PBEsol+D3(BJ) gives Vac(Cd)^0 (site 4 of 7) in Cd7HgS8 in P3m1, No. 156 (48-atom supercell) (remark: doubtful: the moment doesn't fit the electron count, so bands are partly filled on this k-mesh) a theoretical widest DOS gap near the Fermi level EF of 0.698 eV and a theoretical ε(lowest unoccupied) − ε(highest occupied) of 0.000 eV.
HISS gives a neutral Tl interstitial in YTlGeBr6 in P312 (27-atom cell) a theoretical widest DOS gap near the Fermi level EF of 3.370 eV, a net magnetic moment of the simulation cell (spin only) of 1 Bohr magnetons and a maximum atom-resolved spin moment of 0.248 Bohr magnetons.
HISS predicts that Ga(Al)^0 (site 1 of 2) in In3GaAl2As6 in Cm, No. 8 (36-atom supercell) has a theoretical widest DOS gap near the Fermi level EF of 1.392 eV and a theoretical ε(lowest unoccupied) − ε(highest occupied) of 1.392 eV.
PBEsol predicts that Vac(Br)^0 in Rb2PdI2Br4 in I4/mmm, No. 139 (36-atom supercell) has a theoretical widest DOS gap near the Fermi level EF of 0.253 eV and a theoretical ε(lowest unoccupied) − ε(highest occupied) of 0.253 eV.
HISS gives B(Al)^0 (site 1 of 2) in InAl2B2As5 in P1, No. 1 (30-atom supercell) a theoretical widest DOS gap near the Fermi level EF of 1.224 eV and a theoretical ε(lowest unoccupied) − ε(highest occupied) of 1.224 eV.
HSE06 gives CdZnO2 in P2, No. 3 a theoretical widest DOS gap near the Fermi level EF of 1.447 eV and a theoretical ε(lowest unoccupied) − ε(highest occupied) of 1.447 eV.
HSE06 predicts that C(Ge) in Bi2Ge3O9 in P63/m, No. 176 (1/6 substitution) has a theoretical widest DOS gap near the Fermi level EF of 4.564 eV and a theoretical ε(lowest unoccupied) − ε(highest occupied) of 4.564 eV.
GFN1-xTB (tight binding) predicts that Ge3Si13 in C2, No. 5 has a theoretical widest DOS gap near the Fermi level EF of 0.223 eV and a theoretical ε(lowest unoccupied) − ε(highest occupied) of 0.223 eV.
DD-RSH-CAM predicts that Pb(Mg) in cubic magnesium dioxide (1/16 substitution) has a theoretical widest DOS gap near the Fermi level EF of 6.646 eV and a theoretical ε(lowest unoccupied) − ε(highest occupied) of 6.646 eV. When MgO2 (Pa-3) is measured, the optical gap is 4.41 eV (nanostructure, UV-Vis absorption).
SCAN0 predicts that wolframite-type gallium orthotantalate in P2/c, No. 13 has a theoretical widest DOS gap near the Fermi level EF of 6.240 eV and a theoretical ε(lowest unoccupied) − ε(highest occupied) of 6.240 eV. When GaTaO4 (P2/c) is measured, the band gap is 4.61 eV (powder, diffuse reflectance).
HSEsol+SOC predicts that P(As)^0 in Nb4AsP3 in Pc, No. 7 (32-atom supercell) has a theoretical widest DOS gap near the Fermi level EF of 0.315 eV.
HISS+SOC gives Ba(i)^0 in BaCaAu2As2 in P-3m1, No. 164 (24-atom supercell) (remark: doubtful: a label or description may not fit the structure that was computed) a theoretical widest DOS gap near the Fermi level EF of 0.655 eV and a theoretical ε(lowest unoccupied) − ε(highest occupied) of 0.655 eV.
HSE06+SOC gives Ba6S5Te in C2/m a theoretical widest DOS gap near the Fermi level EF of 2.715 eV and a theoretical ε(lowest unoccupied) − ε(highest occupied) of 2.715 eV.
MVS gives Zn4SSe3 in P-43m, No. 215 a theoretical widest DOS gap near the Fermi level EF of 2.752 eV and a theoretical ε(lowest unoccupied) − ε(highest occupied) of 2.752 eV.
LAK predicts that Mg(Cd)^0 in Mg2CdZnTe4 in Cm, No. 8 (32-atom supercell) has a theoretical widest DOS gap near the Fermi level EF of 2.183 eV and a theoretical ε(lowest unoccupied) − ε(highest occupied) of 2.183 eV.
HSE06 gives Cd(B) in NaBTiO4 in I-4, No. 82 (1/5 substitution) a theoretical widest DOS gap near the Fermi level EF of 5.348 eV, a theoretical ε(lowest unoccupied) − ε(highest occupied) of 0.000 eV, a net magnetic moment of the simulation cell (spin only) of 1 Bohr magnetons and a maximum atom-resolved spin moment of 0.089 Bohr magnetons.
r2SCAN predicts that Lu(Nb) in Ba3SrNb2O9 in P-3m1, No. 164 (1/4 substitution) has a theoretical widest DOS gap near the Fermi level EF of 2.523 eV and a theoretical ε(lowest unoccupied) − ε(highest occupied) of 0.416 eV.
PBEsol gives Ga3NP2 in Imm2 a theoretical widest DOS gap near the Fermi level EF of 0.267 eV and a theoretical ε(lowest unoccupied) − ε(highest occupied) of 0.267 eV.
r2SCAN gives Se(Nb) in strontium aluminum niobate in Fm-3m, No. 225 (1/4 substitution) a theoretical widest DOS gap near the Fermi level EF of 1.572 eV and a theoretical ε(lowest unoccupied) − ε(highest occupied) of 0.304 eV.
DD-PBE0 gives W(V) in calcium metavanadate in C2/m, No. 12 (1/6 substitution) a theoretical widest DOS gap near the Fermi level EF of 3.267 eV, a theoretical ε(lowest unoccupied) − ε(highest occupied) of 1.573 eV, a net magnetic moment of the simulation cell (spin only) of 1 Bohr magnetons and a maximum atom-resolved spin moment of 0.421 Bohr magnetons.
LDA gives O(N) in H4MnAs3NS6 in R3, No. 146 (1/4 substitution) a theoretical widest DOS gap near the Fermi level EF of 0.952 eV and a theoretical ε(lowest unoccupied) − ε(highest occupied) of 0.000 eV. Experimentally, undoped H4MnAs3NS6 (R3) has a band gap of 2.08 eV (optical absorption edge).
HSE06 gives Sb(Te) (site 3 of 4) in BeZn7Te8 in Amm2, No. 38 (Sb doping level: 6.25%) a theoretical widest DOS gap near the Fermi level EF of 1.968 eV and a theoretical ε(lowest unoccupied) − ε(highest occupied) of 0.000 eV.
EV93 predicts that Sn(Cr) in Na2ScCrO4 in P2/m, No. 10 (1/4 substitution) has a theoretical widest DOS gap near the Fermi level EF of 1.231 eV and a theoretical ε(lowest unoccupied) − ε(highest occupied) of 0.269 eV.
DD-RSH-CAM gives WMo2S3Se3 in P3m1, No. 156 a theoretical widest DOS gap near the Fermi level EF of 1.331 eV and a theoretical ε(lowest unoccupied) − ε(highest occupied) of 1.331 eV.
PBEsol gives YSc4In2N7 in C2/m a theoretical widest DOS gap near the Fermi level EF of 0.846 eV and a theoretical ε(lowest unoccupied) − ε(highest occupied) of 0.846 eV.
HSE06 gives AgAlSe2 in P42/m a theoretical widest DOS gap near the Fermi level EF of 3.406 eV and a theoretical ε(lowest unoccupied) − ε(highest occupied) of 3.406 eV. In experiments on AgAlSe2 (I-42d), the band gap is 2.55 eV.
MN15-L predicts that pyrite-type SiN2 has a theoretical widest DOS gap near the Fermi level EF of 6.390 eV and a theoretical ε(lowest unoccupied) − ε(highest occupied) of 6.390 eV.
r²SCAN+D3(BJ)-ATM predicts that AgCd2GaS2Se2 in Cm, No. 8 has a theoretical widest DOS gap near the Fermi level EF of 0.414 eV and a theoretical ε(lowest unoccupied) − ε(highest occupied) of 0.414 eV.
HSE06 predicts that Pb(B) in zinc-blende boron nitride (1/27 substitution) has a theoretical widest DOS gap near the Fermi level EF of 3.866 eV, a theoretical ε(lowest unoccupied) − ε(highest occupied) of 0.635 eV, a net magnetic moment of the simulation cell (spin only) of 1 Bohr magnetons and a maximum atom-resolved spin moment of 0.170 Bohr magnetons. Measurements on undoped BN (zincblende, F-43m) find a band gap of 6.4 eV (300 K).
HSE06 gives C substituting for N (next to 2 In and 4 Sc) in Sc3InN4 in I4/mmm (12.5% C) a theoretical widest DOS gap near the Fermi level EF of 0.810 eV and a theoretical ε(lowest unoccupied) − ε(highest occupied) of 0.000 eV.
PBEsol gives YF3 in P-3c1 a theoretical widest DOS gap near the Fermi level EF of 7.681 eV and a theoretical ε(lowest unoccupied) − ε(highest occupied) of 7.681 eV.
HSE06 predicts that Mg(Cu) in Na5CuO2S in P4/mmm, No. 123 (1/4 substitution) has a theoretical widest DOS gap near the Fermi level EF of 1.794 eV, a theoretical ε(lowest unoccupied) − ε(highest occupied) of 0.366 eV, a net magnetic moment of the simulation cell (spin only) of 1 Bohr magnetons and a maximum atom-resolved spin moment of 0.045 Bohr magnetons.